Computed values

DFT-HSE06 predicts that RbBaPaZrO6 (space group No. 129) has a calculated E_g of 4.53 eV. DFT-HSE06 gives cubic perovskite rubidium strontium fluoride a calculated E_g of 7.80 eV. HSEsol gives BaHgO2 (space group Pnnm) a calculated E_g of 4.05 eV. DFT-HSE06 predicts that Rb2NaGaAs2 (space group Pccm) has a calculated E_g of 1.40 eV. DFT-r2SCAN gives Cu2HgSiS4 (space group Pmn21) a calculated E_g of 0.74 eV. DFT-r2SCAN predicts that Ce2O3 (space group P-3m1) has a calculated E_g of 0.57 eV. Experiment gives Ce2O3 (P-3m1) a band gap of 2.4 eV (optical measurement). DFT-HSE06 predicts that Ga2CrS4 (space group No. 12) has a calculated E_g of 0.88 eV. DFT-HSE06 predicts that CsCuMoSe4 (space group I-4) has a calculated E_g of 1.72 eV. DFT-HSE06 predicts that KBiP2S6 (space group No. 4) has a calculated E_g of 3.06 eV. As measured, KBiP2S6 (P21) has an optical gap of 2.3 eV (give or take 0.1, at room temperature, by diffuse reflectance, on a powder). DFT-HSE06 predicts that niobium monochloride (space group No. 176) has a calculated E_g of 0.00 eV. r2SCANh predicts that LiCuS (space group Pnma) has a calculated E_g of 2.13 eV. When LiCuS (phase not stated) is measured, the optical gap is 2.0 eV (assuming indirect transition, sputtered film, optical transmission and reflection). DFT-PBE predicts that ZnMn2FeF8 (space group No. 71) has a calculated E_g of 0.43 eV. DFT-HSE06 gives NaLu2TaO6 (space group No. 4) a calculated E_g of 6.10 eV. DFT-HSE06 predicts that β-sodium metavanadate (space group No. 62) has a calculated E_g of 4.64 eV. In experiments on NaVO3 (C2/c), the band gap is 3.1 eV (powder, 295 K, diffuse reflectance). DFT-r2SCAN gives TlNiCoSe2 (space group No. 129) a calculated E_g of 0.00 eV. DFT-r2SCAN gives WCoSi (space group P4122) (no spin) a calculated E_g of 0.00 eV. PBE0 predicts that rubidium tetrafluoroberyllate (space group No. 62) has a calculated E_g of 9.68 eV. r2SCAN+rVV10 gives K3SbS2F4 (space group No. 1) a calculated E_g of 1.86 eV. DFT-HSE06 gives TlLaSe2 (space group No. 164) a calculated E_g of 1.47 eV. r2SCAN+rVV10 predicts that PbPdPtO6 (space group No. 146) has a calculated E_g of 1.61 eV. DD-RSH-CAM with spin-orbit coupling gives S2O7I3Cl3 (space group No. 1) a calculated E_g of 3.89 eV. PBE0 predicts that lithium aluminum disulfide (space group No. 33) has a calculated E_g of 6.06 eV. DD-RSH-CAM with spin-orbit coupling gives radium azide (space group No. 97) a calculated E_g of 7.17 eV. DFT-HSE06 gives CuAu-I-type GaSb0.5As0.5 a calculated E_g of 0.66 eV. In experiments on GaSb0.5As0.5 (alloy, F-43m), the band gap is 0.81 eV. DFT-HSE06 gives LaCrO3 (space group Pnma) a calculated E_g of 4.41 eV. In the lab, it shows a band gap of 3.21 eV (powder). DFT-HSE06 predicts that LiCl (space group P63mc) has a calculated E_g of 7.35 eV. Experimentally, LiCl (Fm-3m) has a band gap of 9.33 eV. DFT-r2SCAN gives Ni3Se4 (space group Fd-3m) a calculated E_g of 0.00 eV. In the lab, Ni3Se4 (C2/m) shows a band gap of 0 eV (metallic, no gap). DFT-r2SCAN predicts that BaAu3Al2 (space group P6/mmm) (no spin) has a calculated E_g of 0.00 eV. DFT-HSE06 gives SrB2O4 (space group Aea2) a calculated E_g of 7.00 eV. DFT-r2SCAN predicts that Na2CdIrO4 (space group No. 12) has a calculated E_g of 0.00 eV. DFT-HSE06 gives BaErAgSe3 (space group No. 63) (remark: 4f levels left out) a calculated E_g of 2.04 eV. DFT-PBE gives Zr5GeSb3 (space group No. 193) a calculated E_g of 0.00 eV.